With DFT (r2SCAN), we obtain for LuGdO4 (space group Cm, No. 8) (remark: doubtful) an electron effective mass of 1.96 electron masses. Calculations on CuO (space group P42/mmc) (on the lattice of AgO) with hybrid DFT (HSE06) (remark: without LO-TO splitting) yield a highest zone-center phonon of 302 cm⁻¹. In the lab, unstrained CuO (monoclinic (tenorite), C2/c) shows a highest zone-centre phonon of 625 cm⁻¹ (powder, 300 K, Raman spectroscopy). Calculations on Zn2PN3 (space group Cmc21, No. 36) with DFT (PBEsol) yield a static dielectric constant of 10.8. With hybrid DFT (HSE06), we obtain for Zr2GaS4 (space group P2/m, No. 10) a volume of 24.2 Å³ per atom. With DFT (r2SCAN), we obtain for CaHN (space group Pnma, No. 62) a lattice constant a of 6.997 Å, a lattice constant b of 3.674 Å, a lattice constant c of 5.275 Å, a density of 2.699 g/cm³ and a mean distance to the nearest neighbour of 1.480 Å. Calculations on SnSi4Ge2C (space group Cm, No. 8) with PET-OMat-S (machine-learned potential) (remark: without LO-TO splitting) yield a highest zone-center phonon of 687 cm⁻¹. Calculations on silver thiophosphate (space group Pmn21, No. 31) (+1% (100) biaxial strain) with DFT (r2SCAN) yield a lattice constant a of 7.551 Å, a lattice constant b of 6.979 Å, a lattice constant c of 6.575 Å, a density of 4.628 g/cm³, a mean distance to the nearest neighbour of 2.240 Å and a shortest distance from S to its first shell of neighbours of 2.049 Å. Measurements on Ag3PS4 (Pmn21) find a = 7.647, b = 6.858, c = 6.506 Å (diffraction, on the paper's own axes). Calculations on K2PtCl6-type potassium hexahydridosilicate with PET-OMAD-S (machine-learned potential) yield a longitudinal speed of sound in a polycrystal of 4.544 km/s, a transverse speed of sound in a polycrystal of 2.621 km/s and an elastic Debye temperature of 372.9 K.